DFT results

Formula  Space group  Case  Method  Result  experiment
Ta2O5  Pbam  -  r²SCAN  calculated minimum vertical band gap 3.105 eV  Ta2O5 (Amm2): band gap = 4.0 eV (powder, diffuse reflectance)
Hf2TiSiO8  I-4m2  -  optB88-vdW  average volume per atom 11.4 Å³ per atom  -
InGa3TeSe3  P3m1  -2.4% (0001) biaxial strain  PET-OMAD-S+D3(BJ) (machine-learned potential)  strain energy E_s 9.535 meV per atom; mean in-plane stress σ_∥ (positive = tensile) -2.643 GPa  -
SbNbO4  Cmmm  -  HSEsol  calculated electronic band gap 0.92 eV  SbNbO4 (Pna21): band gap = 3.1 eV (powder, diffuse reflectance)
GeSiCSn  R3m  -1.2% (10-10) biaxial strain  GGA-PBE  density of states within about 0.2 eV of the Fermi energy 0.222 states/eV per atom; strain energy E_s 2.659 meV per atom; mean in-plane stress σ_∥ (positive = tensile) -1.912 GPa  -
Al2PAs  C2  -  GGA-PBE  mean distance between the aluminum site and the 4 closest atoms 2.432 Å  -
Ba2ZrTe4  I4/mmm  -  PET-OMat-S (machine-learned potential)  ΔE_f -1.30 eV/atom  -
rocksalt VC  Fm-3m  -  PET-OMAD-S (machine-learned potential)  arithmetic mean of the Voigt and Reuss shear moduli 176.8 GPa; E_Hill 439.0 GPa; elastic modulus C11 585.8 GPa; elastic modulus C12 132.1 GPa; elastic modulus C44 149.5 GPa; ν_H 0.242  shear modulus = 159 GPa, Young's modulus = 422 GPa, Poisson's ratio = 0.22 (cubic)